Calculated properties

Within MS2, BFe (Pnma, no. 62) (ε_[100] = -1.5%, uniaxial) is found to have a DOS near EF (about ±0.2 eV) of 0.530 states/eV per atom, a spin polarization around the Fermi energy of -64.41 % and a largest local spin magnetic moment μ_spin of 1.194 μB. In the lab, unstrained BFe (Pnma) shows an ordered moment of 1.1 μB (for Fe, 4 K, magnetisation).
Within DFT (PBEsol), Ag3Cu3Sn2 (Pm) (+2% biaxial strain in the (100) plane, other dimensions held) is found to have a DOS near EF (about ±0.2 eV) of 0.284 states/eV per atom, an E_strain of 9.699 meV per atom and an average in-plane stress (σxx + σyy)/2 (tensile > 0) of 4.540 GPa.
Within DFT (PBE), CuO (P42/mmc) (+1% uniaxial strain along [110]) is found to have a lowest Γ-point phonon frequency excluding acoustic modes (imaginary reported as negative) of 172.2 1/cm.
An isolated sheet of SSeW (under an in-plane biaxial strain of +1%) was studied in GFN1-xTB (tight binding), where its E_strain equals 2.604 meV per atom and its mean in-plane stress (σxx + σyy)/2 (negative in compression) equals 1.297 N/m.
O4TaW (I41md, no. 109) was studied in DFT (PBEsol), where its DOS near EF (about ±0.4 eV) equals 0.313 states/eV per atom.
Within RPBE, O3Sc2 (R-3c, no. 167) is found to have an electron band mass of 1.77 mₑ.
rock-salt CTa (Fm-3m, no. 225) was studied in DFT-LDA, where its DOS near EF (about ±0.2 eV) equals 0.308 states/eV per atom, its mean magnitude of the group velocity on the Fermi surface equals 9.666 10⁵ m/s, its G_VRH equals 239.8 GPa, its Hill-averaged Young's modulus equals 588.7 GPa, its C11 equals 812.8 GPa and its C12 equals 134.1 GPa. In experiments on it, the shear modulus is 220 GPa (B1, 300 K), the Young's modulus is 560 GPa, the C11 is 550 GPa (B1, single crystal, neutron data) and the C12 is 150 GPa (B1, single crystal, neutron data).
Within DFT (PBEsol), BaO6SnZr2 (I-42m, no. 121) (remark: doubtful) is found to have an electron band mass of 0.51 mₑ.
Within DFT (PBEsol), BiZn (Pbca, no. 61) ((001) in-plane biaxial strain of +4.5%, no out-of-plane cell relaxation) is found to have a DOS near EF (about ±0.4 eV) of 0.196 states/eV per atom and an average in-plane stress (σxx + σyy)/2 (tensile > 0) of 3.879 GPa.
Within GLLB-SC, H4Pt (I41md, no. 109) ((001) plane strained biaxially by +2%) is found to have a calculated Eg^dir of 3.871 eV.
zinc-blende Si0.5Ge0.5 was studied in WC, where its electron band mass equals 0.26 mₑ.
InAsAl2N4 (P-42m) was studied in DFT (r2SCAN), where its DOS near EF (about ±0.2 eV) equals 0.107 states/eV per atom.
ordered Ba0.75Sr0.25Te (Pm-3m, no. 221) (ε_[110] = +1%, uniaxial) was studied in DFT (PBEsol), where its V/N equals 40.7 Å^3/atom.
ordered TiSi0.5Ge0.5 (Pmmm, no. 47) ((001) plane strained biaxially by +1.5%) was studied in DFT (PBEsol), where its DOS near EF (about ±0.2 eV) equals 0.573 states/eV per atom and its average in-plane stress (σxx + σyy)/2 (tensile > 0) equals 3.189 GPa.
Within DFT (PBE), ordered Ge0.25Si0.75 (Fmm2, no. 42) (ε_[001] = -1.5%, uniaxial) is found to have a V/N of 22.3 Å^3/atom.
Mo2Se8TaW (P3m1, no. 156) ((0001) plane strained biaxially by -2%) was studied in PBE+D3(BJ), where its strain perpendicular to the (0001) plane equals 0.775 %.
VOTe (Cmmm) was studied in DFT (PBEsol), where its E_f equals -1.23 eV atom⁻¹.
An isolated sheet of InS (uniaxially strained in-plane by +1.6%, normal to a shortest lattice vector) was studied in HSE06+D3(BJ)-ATM, where its calculated Eg^dir equals 2.820 eV.
Within DFT (PBE), O6SnSr2Ti (P4/mmm, no. 123) is found to have a calculated Eg^dir of 2.298 eV.
Co3ZnN (Pm-3m) was studied in DFT (PBEsol) (remark: doubtful: it includes the strain energy of another functional's geometry), where its E_f equals -0.15 eV atom⁻¹.
KLiO6Ta2 (Pmm2, no. 25) was studied in SevenNet-0+D3(BJ) (machine-learned potential), where its compression modulus equals 164 GPa.
Within HSE06@PBE, an isolated sheet of Bi2Se2Te (under an in-plane biaxial strain of -1.5%) is found to have a VBM depth below vacuum of 6.20 eV.
An isolated sheet of SSeZr was studied in GFN1-xTB (tight binding), where its calculated Eg^dir equals 0.806 eV.
An isolated sheet of SSeTi was studied in DFT (PBEsol), where its work function equals 5.48 eV.
Within DFT (PBE), an isolated sheet of MoSe4V is found to have a DOS near EF (about ±0.2 eV) of 0.483 states/eV per atom, a spin polarization around the Fermi energy of -20.71 % and a largest local spin magnetic moment μ_spin of 0.624 μB.
N3Sc2Y (Immm, no. 71) was studied in DFT-LDA, where its compression modulus equals 205 GPa.
sinoite (N2OSi2) (under 16 GPa pressure) was studied in GW (G₀W₀@PBE), where its calculated Eg^dir equals 8.355 eV.
Within r2SCAN+D3(BJ)-ATM, CaO6SrTi2 (Amm2, no. 38) ((001) plane strained biaxially by -1%) is found to have an electron band mass of 0.65 mₑ.
Within DFT (PBE), AgBa2Sb (Fm-3m, no. 225) ((110) plane strained biaxially by -1%) (remark: without LO-TO splitting) is found to have a highest phonon wavenumber at q = 0 (without LO–TO splitting) of 93 1/cm.
Within DFT (PBE), AlB2 (P6/mmm) is found to have a lattice parameter along the a axis of 3.010 Å, a c-axis length of 3.287 Å, a density ρ of 3.130 g/cm3 and an average nearest-neighbor distance of 1.956 Å. Experimentally, it has a = 3.006, c = 3.247 Å (AlB2 type) and a density of 3.17 g/cm³ (hexagonal, X-ray).
Within rev-vdW-DF2, 1T-GeSe2 (P-3m1) (on the lattice of SnSe2) is found to have an average nearest-neighbor distance of 2.675 Å and an average nearest-neighbor distance at the 6-coordinate Ge site of 2.675 Å.
Ni3PdSi4 (Pm, no. 6) ((100) plane strained biaxially by +2%) was studied in GFN1-xTB (tight binding) (remark: doubtful: it relaxed to a cell whose proportions differ from the given one's by over 8%), where its V/N equals 14.7 Å^3/atom.